* AsBiLi2Mg2 (space group P21/m), 4:4 superlattice: r2SCAN+rVV10 density of states N(E) averaged over approximately EF ± 0.4 eV 0.107 states/eV per atom
* SSeTi2 (space group Pmc21), 1:1 superlattice: GGA-PBE (remark: doubtful: the average over energy may be far from the value at the Fermi level itself, and can even change the other way) density of states N(E) averaged over approximately EF ± 0.4 eV 0.598 states/eV per atom
* Hf2N (space group P42/mnm): GGA-PBEsol density of states N(E) averaged over approximately EF ± 0.4 eV 0.415 states/eV per atom
* PdPtSi2 (space group Pmn21), 2:2 superlattice: GGA-PBE (remark: doubtful: the average over energy may be far from the value at the Fermi level itself, and can even change the other way) density of states N(E) averaged over approximately EF ± 0.4 eV 0.246 states/eV per atom
* MoS2Se2Ta (space group P-6m2), 2:2 superlattice: optB88-vdW (remark: doubtful) density of states N(E) averaged over approximately EF ± 0.4 eV 0.354 states/eV per atom
* CaLaPbSn5 (space group Pmm2), 1:1 superlattice: GGA-PBEsol density of states N(E) averaged over approximately EF ± 0.4 eV 0.470 states/eV per atom
* Al: WC density of states N(E) averaged over approximately EF ± 0.4 eV 0.385 states/eV per atom, polarization-averaged intraband plasma energy 12.42 eV, orientation-averaged ρλ product 5.032 10⁻¹⁶ Ω m² [experiment: plasma energy 14.75 eV (fcc, optical), product of resistivity and mean free path 7.6 10⁻¹⁶ Ω m² (single crystal, by Fuchs' model, residual resistivity against thickness)]
* GePdPtSi (space group Pm): GGA-PBEsol density of states N(E) averaged over approximately EF ± 0.4 eV 0.271 states/eV per atom
* Bi2FeO6Ru (space group R3), 1:1 superlattice: GGA-PBEsol density of states N(E) averaged over approximately EF ± 0.4 eV 0.694 states/eV per atom, spin polarisation near the Fermi level -3.70 %, maximum spin magnetic moment on a single atom 3.598 μ_B
* Ta2TiW2Zr (space group Pmna), 2:2 superlattice: GGA-PBE (remark: doubtful) density of states N(E) averaged over approximately EF ± 0.4 eV 0.750 states/eV per atom
* Zn2C2Co3Ni3 (space group R-3m), 1 + 1 superlattice: r²SCAN density of states N(E) averaged over approximately EF ± 0.4 eV 0.678 states/eV per atom
* AlB2InSb4 (space group P-4m2), 1:1 superlattice: r²SCAN density of states N(E) averaged over approximately EF ± 0.4 eV 0.082 states/eV per atom